Benchmark for C6H4Cu2N2S2 (Ama2)

Volume
- calculated, r²SCAN+rVV10: 12.1 Å³/atom
- expt.: 12.71 Å³/atom (293 K, diffraction)